| Crystal | Symmetry | System | Method | Remark | Result | lab value |
|---|---|---|---|---|---|---|
| ZnCdTe2 | P-4m2 | - | WC | - | calculated band gap 0.63 eV | - |
| CuGaSSe(0 1 0) surface | Cc | d_slab = 3.9 Å | DFT-LDA | - | electron affinity 3.89 eV | - |
| β-Si₃N₄(0001) surface | - | d_slab = 7.3 Å | WC | doubtful: it includes the strain energy of another functional's geometry | surface energy 3.00 J/m2 | Si3N4 (phase not stated): mean surface energy 1.8 J/m² (clean powder) |
| ZnSiAsSb | R3m | neutral silicon-on-arsenic antisite, 28-site supercell, all Δμ = 0 relative to the elemental phases | optB88-vdW | doubtful: it includes the strain energy of another functional's geometry | defect formation energy 1.21 eV | - |
| SnC | P63mc | Fe substituting for Sn (site 2 of 2), 1 in 16 | GGA-PBE | doubtful: the moment doesn't fit the electron count, so bands are partly filled on this k-mesh | net spin moment of the cell 2.117 μB; largest spin moment on one atom 1.695 μB | - |
| BiSbTe3 | C2/m | - | PBE+D3 | doubtful: it includes the strain energy of another functional's geometry | energy of formation -0.19 eV/atom | - |
| ordered NbAs₀.₂₅P₀.₇₅ | C2 | - | GGA-PBE | - | energy of formation -0.95 eV/atom | - |
| PbSi₅Ge₆ | P3m1 | antimony on the germanium site (site 2 of 6), 1-in-18 replacement | DFT-LDA | doubtful | density of states within about 0.4 eV of the Fermi level 0.208 states/eV per atom | - |
| ordered InSe₀.₅S₀.₅(1 0 0) surface | Pmn2₁ | d_slab = 4.0 Å | RPBE | - | electron affinity 4.02 eV | - |
| ordered Ge₀.₅Si₂.₅N₄ | Pm | carbon on the nitrogen site (site 7 of 8), 1-in-16 replacement | vdW-DF | - | net spin moment of the cell 1 μB; largest spin moment on one atom 0.552 μB | - |
| cubic Na₃Bi(1 1 0) surface | - | d_slab = 5.4 Å | MS2 | doubtful: the gap is so narrow that the bands may be crossed or inverted | calculated smallest direct gap 0.104 eV | Na3Bi (6-layer polytype, P63/mmc): band gap 0.07 eV (film, 3 layers, 4.5 K, scanning tunnelling spectroscopy) |
| ordered Ga₀.₇₅Al₀.₂₅N | P3m1 | carbon on the nitrogen site (site 1 of 4), 1-in-16 replacement | DFT-LDA | - | substitution energy 5.02 eV | - |